Calculated properties

Compound & Symmetry & Case & Method & Volume [Å³/atom] & experiment \\
\hline
TiTaNbN$_3$ (titanium tantalum niobium nitride) & P3m1, No. 156 & P = 6 GPa & r²SCAN & 10.1 & - \\
C6H6I2N2O & P-1 & - & r2SCAN+D3(BJ) & 13.2 & volume = 13.46 Å³/atom (293 K, diffraction) \\
HfRuCl$_6$ (hafnium ruthenium chloride) & P-31m, No. 162 & - & LDA & 22.6 & - \\
wurtzite boron phosphide & P6$_3$mc, No. 186 & - & r²SCAN & 11.6 & BP (F-43m): volume = 11.77 Å³/atom (diffraction) \\
Ca-Ir-Ni compound CaIrNi & Imma, No. 74 & - & PBEsol & 16.1 & - \\
Ba2YAgO4 & P4/mmm & - & PBEsol & 19.8 & - \\
CaGa$_4$O$_7$ (calcium gallium oxide) & C2/c, No. 15 & ε_[100] = +2.4%, uniaxial & MACE-MPA-0 (machine-learned potential) & 14.2 & unstrained CaGa4O7 (C2/c): volume = 13.36 Å³/atom (diffraction) \\
CsNiO$_2$ (cesium nickel oxide) & Cmcm, No. 63 & ↑↓↑↓ spin stacking of (001) planes & r²SCAN & 21.7 & - \\
ZrSiGe$_2$ & Pmm2, No. 25 & - & r²SCAN & 25.8 & - \\
C$_2$N$_2$Te & Cmce, No. 64 & P = 3 GPa & r2SCAN+D3(BJ) & 18.3 & - \\
W2Mo & Cmcm & +2.4% biaxial strain in the (001) plane & r²SCAN & 16.2 & - \\
Ga7P6Sb & R3m & - & r²SCAN & 21.4 & - \\
YCuNiGe$_2$ (yttrium copper nickel germanide) & I-4m2, No. 119 & - & WC & 16.2 & - \\
antimony pentachloride & P6$_3$/mmc, No. 194 & - & MACE-MPA-0+D3(BJ) (machine-learned potential) & 30.8 & volume = 32.43 Å³/atom (diffraction) \\
Mg2HfTiN4 & P-1 & P-1 order & PBEsol & 10.4 & - \\
LaAuSe$_2$ (lanthanum gold selenide) & Pc, No. 7 & - & optPBE-vdW & 32.1 & - \\